Computed values

Si₃NbN₄ (space group Pm3̄m) by DFT (PBEsol) => min. optical phonon freq. at Γ (imag. as negative) -321.9 cm-1
AlSb (space group F-43m), at 0.5 GPa by PBE0 => computed E_g^dir 3.166 eV; vs observed: AlSb (F-43m) at ambient pressure: smallest direct gap 2.3 eV
MgZnO2 (space group P3m1), +0.75% biaxial strain in the (0001) plane by rigid-ion Morse (force field) => atomic volume 11.9 Å³ per atom
D022 NbAl₃, uniaxial [110] strain of -1% by DFT (PBEsol) => min. optical phonon freq. at Γ (imag. as negative) 174.6 cm-1
β-Si₃N₄, initial structure: P63 by DFT (PBE) => relative total energy (P63/m phase taken as zero) 0.00 meV per atom
GeSSe (space group P3m1) by PBEsol+D3 => stiffness matrix element C44 11.66 GPa, polycrystalline Poisson's ratio ν (Hill average) 0.274
epsilon-HfH₂ (space group I4/mmm), biaxially strained by +1.6% in the (001) plane, cell otherwise fixed by DFT-LDA => computed band gap 0.00 eV
wurtzite ZnTe (space group P6₃mc), biaxially strained by -1.2% in the (0001) plane by Stillinger-Weber (force field) => elastic strain energy 2.204 meV per atom, mean in-plane normal stress in the tension-positive convention -1.053 GPa